Calculated properties

Task: estimate the DFT (LDA) result for Ge₂Sc₂Te₅ in P-3m1, No. 164 (+1% equibiaxial strain in (0001)).
Answer: elastic strain energy 1.435 meV/atom and average in-plane stress (tensile positive) 0.893 GPa

Task: estimate the PBE+U result for Cu₂FeF₅ in C2/c, No. 15.
Answer: ΔHf -1.95 eV atom⁻¹

Task: estimate the DFT-PBEsol result for Ba₂LaRuO₆ in R-3, No. 148 (at 5 GPa).
Answer: net magnetic moment μ 0.30 μB/atom

Q: What does DFT-r2SCAN give for Al₃P₂As in P-3m1, No. 164?
A: The ΔHf is -0.34 eV atom⁻¹.

Task: estimate the PBE+D3 result for InGa₂AlO₆ in R3, No. 146.
Answer: conduction-band effective mass 0.23 m_e

Task: estimate the DFT-PBE result for KBaAu₂Al₂ in Cm, No. 8.
Answer: computed bandgap 0.00 eV

Q: What does DFT-PBE give for HfTiZr₂S₈ in C2/m, No. 12?
A: The ΔHf is -1.47 eV atom⁻¹.

Task: estimate the GFN1-xTB (tight binding) result for ZnGa₆SiN₈ in Pm, No. 6 (at 3 GPa).
Answer: volume 12.4 Å^3/atom

Q: What does DFT-PBEsol give for β-Ag2Te in P21/c (-4.5% biaxial strain in the (010) plane)?
A: The maximum distance from Ag to its first-shell neighbors is 3.172 Å and the strain along the (010) plane normal is 5.957 %.

Task: estimate the DFT-PBEsol result for TlBiCl₄ in Cmmm, No. 65 (remark: without LO-TO splitting).
Answer: highest Γ-point phonon frequency 254 cm-1

Q: What does DFT-r2SCAN give for monoclinic hafnium oxide in P2₁/c, No. 14 (-1.2% equibiaxial strain in (001)) (remark: doubtful)?
A: The hole conductivity effective mass (directional harmonic mean) is 2.734 m_e and the elastic strain energy is 4.794 meV/atom.

Q: What does DFT-PBEsol give for LuPtIn₂ in P4/mmm, No. 123?
A: The ΔHf is -0.56 eV atom⁻¹.

Task: estimate the DFT-PBEsol result for In3Al3PSb5 in Pm.
Answer: calculated density 4.897 g cm⁻³, mean NN distance 2.625 Å, a-axis lattice constant 7.627 Å, lattice parameter b 4.395 Å, lattice parameter c 10.77 Å and conventional unit cell angle β 90.17 deg

Task: estimate the HSE06@PBE result for a 2D form of HgBiSe₂S.
Answer: ionization potential (IP) 5.60 eV

Q: What does TPSS give for In₆Ga₂Te₇S in Amm2, No. 38 (at 2 GPa)?
A: The volume is 28.0 Å^3/atom.

Q: What does DFT-PBEsol give for delta-ZrH2 in Fm-3m?
A: The volume is 9.0 Å^3/atom.
As measured, ZrH2 (I4/mmm) has a volume of 9.25 Å³/atom (diffraction).

Task: estimate the DFT-r2SCAN result for Sr3V2O6 in C2/m.
Answer: net magnetic moment μ 0.36 μB/atom

Task: estimate the DFT-PBE result for W2SO9 in Cmmm (at 3 GPa).
Answer: a-axis lattice constant 7.243 Å, lattice parameter b 11.65 Å, lattice parameter c 3.751 Å, calculated density 5.707 g cm⁻³, mean NN distance 1.771 Å and shortest O nearest-neighbour distance 1.609 Å

Q: What does optB88-vdW give for SrNbO₃ in P4/mbm, No. 127 (+1.6% uniaxial strain parallel to [001])?
A: The N(E) within ~0.2 eV of EF is 0.256 states/eV per atom.

Task: estimate the PET-OMat-S (machine-learned potential) result for K₄ZnBi₂ in C222₁, No. 20.
Answer: ΔHf -0.35 eV atom⁻¹

Q: What does DFT-PBEsol give for TiHf₂NbSi₄ in Pmmm, No. 47 (+1.6% biaxial strain parallel to (100), zero out-of-plane strain)?
A: The N(E) within ~0.2 eV of EF is 0.542 states/eV per atom, the elastic strain energy is 7.420 meV/atom and the average in-plane stress (tensile positive) is 4.711 GPa.

Task: estimate the PET-OMat-S (machine-learned potential) result for Sr2CaMoO6 in Fm-3m.
Answer: lowest optical-branch frequency at the BZ center (negative for an imaginary mode) -170.6 cm-1

Q: What does r²SCAN+D3(BJ) give for SiPCl in P1, No. 1 (+1.6% uniaxial strain parallel to [001])?
A: The hole conductivity effective mass (directional harmonic mean) is 0.413 m_e, the elastic strain energy is 1.569 meV/atom and the axial stress under uniaxial loading (tensile positive) is 1.372 GPa.

Task: estimate the DFT-r2SCAN result for Ba2SbNbO6 in Amm2.
Answer: volume 15.1 Å^3/atom

Q: What does DFT-PBEsol give for B1 aluminum nitride?
A: The B0 is 265 GPa.
In experiments on it, the bulk modulus is 221 GPa (rocksalt).

Task: estimate the DFT (LDA) result for a 2D form of HfZrS₄ (under an in-plane biaxial strain of +1%).
Answer: ionization potential (IP) 6.59 eV

Task: estimate the DFT-PBEsol result for Mn3Fe3Ga2 in C2/m (+2.4% biaxial strain in the (010) plane, other dimensions held).
Answer: N(E) within ~0.2 eV of EF 0.960 states/eV per atom, near-EF spin polarization -1.88 %, largest atomic spin magnetic moment 2.079 μ_B and average in-plane stress (tensile positive) 8.156 GPa

Q: What does DFT-PBEsol give for SnSi₃O₈ in Cmmm, No. 65?
A: The volume is 8.9 Å^3/atom.

Task: estimate the DFT-PBEsol result for Pb₅S₂Se₂Te in I-4m2, No. 119 (remark: doubtful: the cell's symmetry or starting geometry may have kept it from a lower structure).
Answer: volume 38.6 Å^3/atom

Task: estimate the DFT-PBEsol result for Co₂Ni₂SiGe in Pm, No. 6 (+0.75% uniaxial strain parallel to [001]).
Answer: computed bandgap 0.00 eV

Q: What does DFT (LDA) give for Na₃CuO₃ in P4₂/mnm, No. 136?
A: The computed bandgap is 1.17 eV.

Task: estimate the revTPSS result for defect chalcopyrite CdGa2Se4 in I-4 (-0.5% biaxial strain in the (001) plane).
Answer: conduction-band effective mass 0.15 m_e
Experimentally, unstrained CdGa2Se4 (I-4) has an electron mass of 0.14 m_e (single crystal, 13 K, analysis of measured exciton spectra).